First-principles data

According to r²SCAN, cubic Nb2SrBaO6 (space group Fm-3m) ((001)-plane biaxial strain: +0.5%) has a volume of 13.6 Å3/atom. Measurements on NiSi (Pmmn) find a = 3.021 Å (synchrotron powder XRD, on the paper's own axes). Measurements on NiSi (Pnma) find a density of 5.93 g/cm³. At the PBE level, orthorhombic nickel monosilicide (space group Pmmn) shows a lattice parameter along the a axis of 3.032 angstrom, a lattice parameter b of 3.271 angstrom, a c-axis length of 4.720 angstrom, a mass density of 6.157 g/cm^3, a mean NN distance of 2.356 angstrom and a shortest Ni–X distance (X in the first shell) of 2.356 angstrom. At the optB88-vdW level, rhombohedral NiBaSe2 (space group R-3m) (+2% biaxial strain parallel to (0001), zero out-of-plane strain) shows a largest atomic spin magnetic moment of 1.196 μB. At the PBE level, monoclinic SnGeSi4N8 (space group Pm) (+2.4% biaxial strain parallel to (001), zero out-of-plane strain) shows an electron effective mass m* of 0.37 mₑ. At the PBEsol level, monoclinic SnBaK2O4 (space group C2/m) (+3.6% biaxial strain parallel to (100), zero out-of-plane strain) shows a strain energy per atom of 21.91 meV/atom and an average in-plane stress (tensile positive) of 5.438 GPa. At the PBE level, TiNiSi4 (space group F222) (at 20 GPa) shows a volume of 11.9 Å3/atom. At the PBEsol level, InGa2AlO6 (space group R3) shows a bulk modulus B of 205 GPa. At the PBEsol level, Fe2Co3Mn3 (space group R-3m) shows a mass density of 8.687 g/cm^3, a mean NN distance of 2.408 angstrom, a lattice parameter along the a axis of 3.933 angstrom, a c-axis length of 19.41 angstrom and a mean distance between the manganese site and the 14 closest atoms of 2.574 angstrom. At the PBE0@PBE level, antifluorite lithium sulfide (space group Fm-3m) shows a calculated band gap of 5.02 eV. According to PBE, orthorhombic Ga2Ni2NbSr (space group Imm2) (at p = 0.5 GPa) has a volume of 18.3 Å3/atom. At the PBE level, trigonal GeTa2C2Sn (space group P3m1) shows an average DOS within approximately ±0.2 eV of the Fermi level of 0.538 states/eV per atom. According to MACE-MPA-0 (machine-learned potential), ZrTiWN3 (space group P3m1) has a c44 of 122.9 GPa.